Simulation summary

At the r2SCAN+rVV10+SOC level, YAgPb2S4 in P2/m shows a computed direct band gap of 1.302 eV.
At the DFT (LDA) level, InGaTe3 (indium gallium telluride) in Cmc2_1, #36 shows a computed direct band gap of 0.522 eV.
Measurements on Ga4PAs3 (alloy, F-43m) find a band gap of 1.72 eV (film, photoluminescence). At the AK13 level, Ga4PAs3 in I-42m (on the lattice of Al4PAs3) shows a computed direct band gap of 1.661 eV.
At the hybrid DFT (HSE06) level, Al2BP3 in P3m1, #156 (biaxial ε_∥ = -1.5%, (0001) plane) shows a computed direct band gap of 2.270 eV.
At the hybrid DFT (HSE06) level, K2AuCuS2 in C2/m (on the lattice of K2AuCuSe2) shows a computed direct band gap of 2.414 eV.
When Y2O3 (cubic, Ia-3) is measured, the band gap is 5.6 eV. According to hybrid DFT (HSE06), Gd2S3-type yttrium(III) oxide in Pnma, #62 has a computed direct band gap of 4.292 eV.
At the DD-r2SCANH level, Rb2CuAgZn2Se4 in C2/m, #12 (under uniaxial strain of -0.8% in the [100] direction) shows a computed direct band gap of 3.380 eV.
According to DFT (r2SCAN), PZT 50/50 in Cm, #8 (biaxial ε_∥ = -1.5%, (010) plane) has a computed direct band gap of 3.029 eV.
According to hybrid DFT (HSE06), Lu4S2TeSeH4 in C2/m, #12 has a computed direct band gap of 2.754 eV.
At the DFT (r2SCAN) level, Ag2CdGeSe2Te2 in C2, #5 ([010] axis strained by +1%, remaining dimensions unchanged) shows a computed direct band gap of 0.224 eV.
According to hybrid DFT (HSE06), LiIBr2 in P6_3/mmc, #194 (under uniaxial strain of +2% in the [1-100] direction) has a computed direct band gap of 1.780 eV.
According to DD-r2SCANH, K2Na2OSe in P4mm, #99 has a computed direct band gap of 4.171 eV.
In the lab, unstrained MgSe (zincblende, F-43m) shows a band gap of 4.0 eV. According to DFT-PBEsol, magnesium selenide in R3m, #160 (under uniaxial strain of +3% in the [1-100] direction) has a computed direct band gap of 2.405 eV.
According to M06-SX, aluminium niobate in I-4m2, #119 has a computed direct band gap of 3.870 eV.
According to DFT (r2SCAN), GaAl2BP4 in Pmm2, #25 has a computed direct band gap of 1.246 eV.
According to M06-2X, Rb2FCl in R-3m (on the lattice of Cs2FCl) has a computed direct band gap of 7.608 eV.
At the GW (G0W0@r2SCAN) level, calcium titanate-type magnesium aluminum oxide shows a computed direct band gap of 8.306 eV.
According to hybrid DFT (HSE06), Cu2ScAlSe4 in I-42m (+0.5% biaxial strain in the (001) plane) has a computed direct band gap of 2.427 eV, a ΔE vs. the undeformed cell of 0.255 meV atom⁻¹ and an average of the two in-plane principal stresses (tension taken as positive) of 0.347 GPa.
According to hybrid DFT (HSE06), NaAgZnSiTe4 in I-4, #82 has a computed direct band gap of 2.124 eV.
At the SCAN level, CaCdC4N4S4 in C2, #5 shows a computed direct band gap of 3.333 eV.
According to DD-r2SCANH, Sn2S3Te in P-3m1 (+1% biaxial strain in the (0001) plane, other dimensions held) has a computed direct band gap of 1.444 eV.
According to DFT (LDA), I8BrCl3 in P1, #1 has a computed direct band gap of 1.380 eV.
According to r2SCAN50, SrTa2S5O in Cm, #8 ([001] axis strained by +2%, remaining dimensions unchanged) has a computed direct band gap of 4.476 eV.
In experiments on HfSe2 (1T, P-3m1) at ambient pressure, the smallest direct gap is 2.02 eV (reflectivity). At the HSE06+D3(BJ) level, CdI2-type hafnium diselenide (under 1 GPa) shows a computed direct band gap of 1.931 eV.